DFT results

AM05 predicts that TaHf₂N₃ (P6̄m2) (remark: doubtful: it includes the strain energy of another functional's geometry) has a ΔH_f of -1.5 eV per atom.
DFT-LDA predicts that Pt2SSe3 (Cm) (remark: doubtful: it includes the strain energy of another functional's geometry) has a ΔH_f of -0.4 eV per atom.
SCAN predicts that Zr3CN (R3m) (remark: doubtful: it includes the strain energy of another functional's geometry) has a ΔH_f of -1.3 eV per atom.
r²SCAN predicts that BaSb₂ (Pa3̄) (remark: doubtful: it includes the strain energy of another functional's geometry) has a ΔH_f of -0.3 eV per atom.
GGA-PBE predicts that Zr₃NiSi₄ (Pm) has a ΔH_f of -0.6 eV per atom.
PET-OMat-S (machine-learned potential) gives Cu3AsSe4 (I-42m) a ΔH_f of -0.2 eV per atom. In experiments on Cu3AsSe4 (I-42m), the formation enthalpy is -146.3 kJ/mol (powder, 298 K, EMF).
DFT-LDA gives KCo₂In₉ (P6/mmm) a ΔH_f of -0.1 eV per atom.
GGA-PBEsol predicts that SrMgHfTiO₆ (Pmmm) (remark: doubtful: it includes the strain energy of another functional's geometry) has a ΔH_f of -2.9 eV per atom.
GGA-PBEsol predicts that NaNbO₃ (sodium niobium oxide) (Pm) has a ΔH_f of -2.5 eV per atom. In experiments on NaNbO3 (orthorhombic, Pbcm), the formation enthalpy is -1287 kJ/mol (298 K).
GGA-PBE gives LaSc₂LuO₆ (R32) a ΔH_f of -3.5 eV per atom.
DFT-LDA gives K₂HgF₄ (I4/mmm) a ΔH_f of -2.3 eV per atom.
DFT-LDA gives MgCdSe2 (P3m1) a ΔH_f of -0.9 eV per atom.
LAK predicts that Pb5Si2C3 (Cm) (remark: doubtful: it includes the strain energy of another functional's geometry) has a ΔH_f of 1.0 eV per atom.
MACE-MPA-0 (machine-learned potential) gives Ir₅CoSi₂Ge (Pm) a ΔH_f of -0.3 eV per atom.
r²SCAN gives YAu₄In (F4̄3m) (remark: doubtful: it includes the strain energy of another functional's geometry) a ΔH_f of -0.4 eV per atom.
r²SCAN predicts that Ge3Sn (P-6m2) (remark: doubtful: it includes the strain energy of another functional's geometry) has a ΔH_f of 0.5 eV per atom.